Simulation summary

formula	symmetry	system	functional	remark	result	experiment
TiTe2	P63mc, hexagonal	-	rVV10	-	average volume per atom 28.4 Å^3/atom	TiTe2 (P-3m1): volume 26.76 Å³/atom (diffraction)
hexagonal FeGe	-	rhenium on the germanium site (site 2 of 2), 1/18 substitution	HSE06 hybrid DFT	doubtful: it includes the strain energy of another functional's geometry	substitutional energy 1.91 eV	-
Ta2Pt4Ni3	C2/m, monoclinic	-	DFT (PBEsol)	-	ΘD (elastic) 339.4 K	-
Cd3S2Te	P3m1	neutral S vacancy (site 1 of 2), 24-atom cell, from the pure elements	r2SCAN+rVV10	-	energy of formation 3.09 eV	-
Y5Ru4Ga	P4/mmm, tetragonal	neutral yttrium vacancy (8-fold site), pure-element reservoirs, 40-atom supercell	HSE06 hybrid DFT	doubtful: it includes the strain energy of another functional's geometry	energy of formation 6.01 eV	-
La2FeZnO6	R-3, rhombohedral	-	r2SCAN meta-GGA	-	a-axis lattice constant 5.570 Å; c 13.32 Å	-
CsSnBi	P63mc	(10-10) surface, 4.0 Å film	PBEsol+D3(BJ)	-	calculated minimum direct energy gap 0.374 eV	-
(100)-oriented HfPt2Cu surface	I4/mmm, tetragonal	d_slab = 5.9 Å	HSE06 hybrid DFT	-	calculated band gap 0.00 eV	-
(001)-oriented ZnInGa surface	C2/m, monoclinic	d_slab = 11.9 Å	DFT (PBEsol)	doubtful	density of states within about 0.2 eV of the Fermi energy 0.368 states/eV per atom	-
Sc3Zn2In	P4/mmm	(101) surface, 9.5 Å film	r2SCAN+SOC	-	density of states within about 0.2 eV of the Fermi energy 0.893 states/eV per atom	-
HfPt6Al	P4/mmm, tetragonal	-	DFT (PBEsol)	-	average volume per atom 15.2 Å^3/atom	-
ScSb3Se4Te2	P1, triclinic	neutral tellurium vacancy (site 1 of 2), pure-element reservoirs, 30-atom supercell	DFT-LDA	doubtful: it includes the strain energy of another functional's geometry	energy of formation 1.53 eV	-
Sc4IrPd3	P4/mmm, tetragonal	neutral palladium on the scandium site (next to 8 Pd and 6 Sc), pure-element reservoirs, 32-atom supercell	DFT (PBEsol)	-	energy of formation 0.57 eV	-
BaPtZn4	Pmma, orthorhombic	-	HSE06 hybrid DFT	-	density of states within about 0.4 eV of the Fermi energy 0.405 states/eV per atom	-
(100)-oriented La2Ni2Ga surface	Cmmm, orthorhombic	d_slab = 7.9 Å	r2SCAN meta-GGA	-	E_surf 1.13 J/m2	-
ordered Ta0.75Nb0.25Se2	Imm2, orthorhombic	-	rev-vdW-DF2	-	density of states within about 0.4 eV of the Fermi energy 0.677 states/eV per atom; mixing enthalpy with respect to P63/mmc TaSe2 and P63/mmc NbSe2 -1.197 meV/atom	-
chalcopyrite AgInSe2	I-42d, tetragonal	chromium on the indium site, 1/8 substitution	HSE06 hybrid DFT	doubtful	calculated largest spacing between adjacent energy levels near the Fermi level 0.413 eV	undoped AgInSe2 (chalcopyrite, I-42d): band gap 1.23 eV (200 K, optical absorption)
(11-20)-oriented InGa2B2Sb5 surface	R3m, rhombohedral	d_slab = 4.1 Å	MACE-MPA-0 (machine-learned potential)	-	E_surf 0.29 J/m2	-
RuFeAl2	Fm-3m, cubic	-	DFT (PBEsol)	-	E_form -0.49 eV/atom	-
SrReF6	R-3, rhombohedral	niobium on the rhenium site, 1/4 substitution	DFT (PBEsol)	-	substitutional energy -4.74 eV	-
ordered Cd0.25Zn0.75Te	P-4m2, tetragonal	neutral zinc vacancy (site 1 of 2), pure-element reservoirs, 32-atom supercell	DFT (PBEsol)	-	energy of formation 2.23 eV	-
(001)-oriented HfTa4C5 surface	I4/m, tetragonal	d_slab = 8.9 Å	TASK	-	vacuum work function 2.75 eV	-
Hf2Ni4ZnAl	P-3m1	-	HSE06 hybrid DFT	-	density of states within about 0.4 eV of the Fermi energy 0.466 states/eV per atom	-
In2NAs	Pmc21, orthorhombic	neutral indium vacancy (site 2 of 2), cell size N_atoms = 32	DFT (PBEsol)	-	density of states within about 0.4 eV of the Fermi energy 0.231 states/eV per atom	-
BaZn2Si2	I4/mmm, tetragonal	-	r2SCAN meta-GGA	-	E_form -0.35 eV/atom	-
InGa4AlSb6	Pm	-	HSE06 hybrid DFT	-	calculated largest spacing between adjacent energy levels near the Fermi level 0.756 eV; calculated HOMO-LUMO energy gap ΔEHL 0.756 eV	-
TiNiGe	-	(110)-oriented film, approximately 8 Å thick, indexed in the unit cell of the ordered structure	HSE06 hybrid DFT	-	calculated band gap 0.43 eV	-
AsS2	P-3m1, trigonal	-	rev-vdW-DF2	-	K0 42 GPa	-
TiAu2Sn	P4/mmm, tetragonal	neutral gold vacancy, cell size N_atoms = 32	DFT (PBEsol)	-	density of states within about 0.4 eV of the Fermi energy 0.730 states/eV per atom	-
IrCo	P-3m1	(10-11) surface, 4.4 Å film	HSE06 hybrid DFT	-	density of states within about 0.2 eV of the Fermi energy 0.467 states/eV per atom; spin polarisation in the vicinity of the Fermi level 7.42 %; largest single-site spin moment (m_max) 2.236 μB	-
Ca2AlTaO6	P21/c, monoclinic	nitrogen on the oxygen site (site 1 of 3), 1/24 substitution	r2SCAN meta-GGA	-	substitutional energy 5.51 eV	-
(100)-oriented Co5NiAl6 surface	P2/m, monoclinic	d_slab = 6.0 Å	r2SCAN meta-GGA	-	density of states within about 0.2 eV of the Fermi energy 0.596 states/eV per atom	-